{"compound": "Zr2SnGeO8", "space_group": "Cmm2", "method": "MACE-MPA-0 (machine-learned potential)", "volume per atom [Å3/atom]": 12.2}
{"compound": "Si3Ge2Sn", "space_group": "Imm2", "system": "-2.4% uniaxial strain along [100]", "method": "PET-MAD-S 1.6 (machine-learned potential)", "volume per atom [Å3/atom]": 23.0}
{"compound": "monoclinic TaW", "space_group": "P2/m", "system": "+1% uniaxial strain along [100]", "method": "EAM (force field)", "volume per atom [Å3/atom]": 16.9}
{"compound": "AgInTe2", "space_group": "R-3m", "method": "PBEsol", "volume per atom [Å3/atom]": 26.0, "experiment": "AgInTe2 (I-42d): volume = 33.02 Å³/atom (diffraction)"}